Calculated properties

Within DD-RSH-CAM with spin-orbit coupling, ilmenite-type CaSnO3 is found to have a calculated band gap Eg of 6.32 eV. In experiments on it, the band gap is 4.4 eV (powder, optical absorption).
Within r2SCAN, Sc4ZrO [R-3m] is found to have a bulk modulus of 81 GPa.